Calculated properties

Within DFT (LDA), CdSnSe2 (P4mm) is found to have a volume per atom of 25.2 Å^3/atom. Within PBE+D3(BJ), 1T-NiTe2 (P-3m1) (-1% uniaxial strain along [0001]) is found to have a volume per atom of 21.6 Å^3/atom. When unstrained NiTe2 (P-3m1) is measured, the volume is 22.94 Å³/atom (diffraction). Within DFT (LDA), GeSi7 (Pmm2) is found to have a volume per atom of 19.8 Å^3/atom. HfSiS (P4/nmm) (at 6 GPa) was studied in CHGNet 0.3.0 (machine-learned potential), where its volume per atom equals 16.2 Å^3/atom. When HfSiS (P4/nmm) at ambient pressure is measured, the volume is 16.52 Å³/atom (diffraction). Within DFT (r2SCAN), Nb2Ti3HfN6 (P3m1) (at 4 GPa) is found to have a volume per atom of 10.1 Å^3/atom. Cd4Zn4S3Te5 (P3m1) was studied in Stillinger-Weber (force field), where its volume per atom equals 27.3 Å^3/atom. Within DFT-PBEsol, B2 CuY is found to have a volume per atom of 20.0 Å^3/atom. Within PET-OMat-S (machine-learned potential), VZrN2 (P-6m2) is found to have a volume per atom of 10.3 Å^3/atom. Within DFT-PBE, Ti2ZrHfN4 (Cmmm) (+4.5% biaxial strain in the (001) plane) is found to have a volume per atom of 11.6 Å^3/atom. Within DFT-PBE, SnNiPF (P4/mmm) (at 4 GPa) is found to have a volume per atom of 16.4 Å^3/atom. Al3PAs2 (I-4m2) (-2.25% uniaxial strain along [100]) was studied in GFN1-xTB (tight binding), where its volume per atom equals 21.3 Å^3/atom. LaAgO2 (P63/mmc) (at 20 GPa) was studied in DFT-PBE, where its volume per atom equals 16.8 Å^3/atom. Within PET-OMat-S (machine-learned potential), rock salt hafnium mononitride (Fm-3m) (-1.2% biaxial strain in the (001) plane) is found to have a volume per atom of 11.4 Å^3/atom. When unstrained HfN (Fm-3m) is measured, the volume is 11.53 Å³/atom (diffraction). Within DFT-PBE, Zr2HfO6 (P-3m1) (at 2 GPa) is found to have a volume per atom of 11.0 Å^3/atom. Within DFT (r2SCAN), RhMn3N (Pm-3m) (at 6 GPa) is found to have a volume per atom of 10.2 Å^3/atom. Within DFT (r2SCAN), TiHfY2O7 (Cm) is found to have a volume per atom of 12.6 Å^3/atom.